First-principles data

Measurements on InZrPd2 (Fm-3m) find a = 6.553 Å (polycrystal, powder X-ray diffraction).
Q: What does DFT-PBE give for L21 InZrPd₂?
A: The a-axis lattice constant is 6.627 Å.

In experiments on EuTiO3 (Pm-3m), a = 3.897 Å (perovskite, cubic or pseudocubic cell).
Q: What does r²SCANh give for perovskite ETO (Pm3̄m)?
A: The a-axis lattice constant is 3.891 Å.

Experimentally, Al3Pd2Sm (P6/mmm) has a = 5.397, c = 4.199 Å (single crystal, 20 K, single-crystal neutron diffraction).
Q: What does revTPSS give for hexagonal Al₃Pd₂Sm (P6/mmm)?
A: The a-axis lattice constant is 5.377 Å and the length of lattice vector c is 4.214 Å.

As measured, Cr2N (P-31m) has a = 4.818, c = 4.49 Å (hexagonal).
Q: What does r²SCANh give for trigonal dichromium nitride (P3̄1m)?
A: The a-axis lattice constant is 4.964 Å and the length of lattice vector c is 4.593 Å.

Measurements on TlBr (Pm-3m) find a = 3.97 Å (CsCl type, 298 K).
Task: estimate the AM05 result for B2 thallium(I) bromide.
Answer: a-axis lattice constant 3.969 Å

As measured, Mn2Ta (P63/mmc) has a = 4.87, c = 7.96 Å (C14).
Q: What does r²SCAN+D4 give for C14 Mn₂Ta?
A: The a-axis lattice constant is 4.955 Å and the length of lattice vector c is 7.969 Å.

As measured, B4C (R-3m) has a = 5.6, c = 12.12 Å.
Task: estimate the AM05 result for rhombohedral boron carbide.
Answer: a-axis lattice constant 5.617 Å and length of lattice vector c 12.058 Å

Measurements on YB2 (P6/mmm) find a = 3.3 Å (AlB2 type).
Task: estimate the r²SCAN+D4 result for AlB2-type yttrium diboride.
Answer: a-axis lattice constant 3.290 Å and length of lattice vector c 3.849 Å

When Ag2RbSbS4 (P3221) is measured, a = 6.63, c = 16.7 Å (diffraction).
Task: estimate the RPBE result for trigonal Ag₂RbSbS₄ (P3₂21) (remark: it relaxed far from the starting structure).
Answer: a-axis lattice constant 6.843 Å and length of lattice vector c 19.542 Å

In the lab, FeBiBa2S5 (Pnma) shows a = 12.096, b = 8.893, c = 8.824 Å (orthorhombic Pnma, powder, 300 K, synchrotron XRPD Rietveld, on the paper's own axes).
Q: What does r²SCANh give for orthorhombic FeBiBa₂S₅ (Pnma)?
A: The a-axis lattice constant is 12.221 Å, the unit cell dimension b is 8.920 Å and the length of lattice vector c is 8.986 Å.

Experiment gives TmCd (Pm-3m) a = 3.663 Å (CsCl type, 298 K).
Q: What does BEEF-vdW give for CsCl-type TmCd (Pm-3m)?
A: The a-axis lattice constant is 3.713 Å.

In the lab, CoAs3 (Im-3) shows a = 8.206 Å (skutterudite, 298 K).
Task: estimate the rev-vdW-DF2 result for skutterudite cobalt triarsenide.
Answer: a-axis lattice constant 8.232 Å

Measurements on TbVO4 (I41/amd) find a = 7.166, c = 6.317 Å (zircon, powder x-ray diffraction).
Task: estimate the MS2 result for TbVO4 (I41/amd).
Answer: a-axis lattice constant 7.142 Å and length of lattice vector c 6.270 Å

Experimentally, V3Ge (Pm-3n) has a = 4.783 Å (Cr3Si type).
Q: What does DFT-r2SCAN give for A15 V₃Ge?
A: The a-axis lattice constant is 4.746 Å.

In the lab, Ti3Au (Pm-3n) shows a = 5.096 Å (A15, X-ray diffraction).
Q: What does HSEsol give for beta-Ti3Au (Pm-3n)?
A: The a-axis lattice constant is 5.038 Å.

In the lab, ZrGeO4 (I41/a) shows a = 4.87, c = 10.57 Å (scheelite type).
Task: estimate the revTPSS result for tetragonal zirconium germanate (I4₁/a).
Answer: a-axis lattice constant 4.899 Å and length of lattice vector c 10.595 Å

Experimentally, GdAlO3 (Pnma) has a = 5.305, b = 7.449, c = 5.254 Å (295 K, diffraction, on the paper's own axes).
Task: estimate the DFT-r2SCAN result for gadolinium aluminate perovskite (Pnma).
Answer: a-axis lattice constant 5.307 Å, unit cell dimension b 7.444 Å and length of lattice vector c 5.247 Å

Q: What does RPBE give for monoclinic Na₂Zn₃Se₄O₁₂ (C2/c)?
A: The a-axis lattice constant is 13.378 Å, the unit cell dimension b is 6.935 Å, the length of lattice vector c is 15.165 Å and the unit cell parameter beta is 89.77 °.

As measured, YPO4 (I41/amd) has a = 6.885, c = 5.982 Å.
Task: estimate the DFT-HSE06 result for xenotime yttrium phosphate (I4₁/amd).
Answer: a-axis lattice constant 6.913 Å and length of lattice vector c 6.007 Å

Measurements on AgTlTe2 (I-4m2) find a = 3.92, c = 15.22 Å (diffraction).
Q: What does DFT-r2SCAN give for tetragonal AgTlTe₂ (I4̄m2)?
A: The a-axis lattice constant is 3.579 Å and the length of lattice vector c is 18.704 Å.

In experiments on Cd2GeO4 (Pnma), a = 11.12, b = 6.57, c = 5.19 Å (diffraction, on the paper's own axes).
Task: estimate the RPBE result for olivine cadmium orthogermanate.
Answer: a-axis lattice constant 11.560 Å, unit cell dimension b 6.764 Å and length of lattice vector c 5.330 Å

Measurements on NiGd (Cmcm) find a = 3.778, b = 10.365, c = 4.221 Å (diffraction, on the paper's own axes).
Q: What does r²SCAN0 give for orthorhombic NiGd (Cmcm)?
A: The a-axis lattice constant is 3.657 Å, the unit cell dimension b is 10.279 Å and the length of lattice vector c is 4.360 Å.

Experiment gives TiCo2Si (Fm-3m) a = 5.743 Å.
Task: estimate the DFT-r2SCAN result for full-Heusler TiCo₂Si.
Answer: a-axis lattice constant 5.714 Å

In experiments on CsVO3 (Pbcm), a = 5.393, b = 12.249, c = 5.786 Å (diffraction, on the paper's own axes).
Task: estimate the B3LYP result for orthorhombic cesium metavanadate (Pbcm) (remark: it relaxed far from the starting structure).
Answer: a-axis lattice constant 6.051 Å, unit cell dimension b 13.713 Å and length of lattice vector c 5.704 Å

Measurements on MgSiP2 (I-42d) find a = 5.718 Å (chalcopyrite, 298 K).
Task: estimate the DFT-PBE result for chalcopyrite magnesium silicon phosphide.
Answer: a-axis lattice constant 5.749 Å and length of lattice vector c 10.260 Å

Experiment gives TlPbI3 (Cmcm) a = 4.625, b = 14.885, c = 11.857 Å (diffraction, on the paper's own axes).
Q: What does HSE06+D3 give for orthorhombic thallium lead iodide (Cmcm)?
A: The a-axis lattice constant is 4.574 Å, the unit cell dimension b is 14.737 Å and the length of lattice vector c is 11.684 Å.

As measured, GaPtMn (P63/mmc) has a = 4.331, c = 5.574 Å (300 K, neutron powder diffraction).
Task: estimate the r²SCAN0 result for hexagonal GaPtMn (P6₃/mmc).
Answer: a-axis lattice constant 4.349 Å and length of lattice vector c 5.627 Å

Experiment gives U3Si (I4/mcm) a = 6.029, c = 8.697 Å (U3Si type, body-centered tetragonal).
Q: What does vdW-DF-cx give for U3Si (I4/mcm)?
A: The a-axis lattice constant is 5.942 Å and the length of lattice vector c is 8.474 Å.

As measured, PtSi (Pnma) has a = 5.595, b = 3.603, c = 5.932 Å (diffraction, on the paper's own axes).
Task: estimate the DFT (LDA) result for orthorhombic platinum silicide (Pnma).
Answer: a-axis lattice constant 5.547 Å, unit cell dimension b 3.594 Å and length of lattice vector c 5.877 Å

When LiYF4 (I41/a) is measured, a = 5.167, c = 10.733 Å (scheelite).
Q: What does LAK give for tetragonal yttrium lithium fluoride (I4₁/a)?
A: The a-axis lattice constant is 5.168 Å and the length of lattice vector c is 10.800 Å.

In the lab, HgTlCl3 (Pnma) shows a = 9.16, b = 4.355, c = 14.04 Å (powder X-ray diffraction, on the paper's own axes).
Q: What does DFT-r2SCAN give for orthorhombic HgTlCl₃ (Pnma)?
A: The a-axis lattice constant is 9.191 Å, the unit cell dimension b is 4.362 Å and the length of lattice vector c is 14.116 Å.

Q: What does SCAN give for monoclinic BiCsGeS₄ (P2₁/c)?
A: The a-axis lattice constant is 6.631 Å, the unit cell dimension b is 6.949 Å, the length of lattice vector c is 19.260 Å and the unit cell parameter beta is 111.92 °.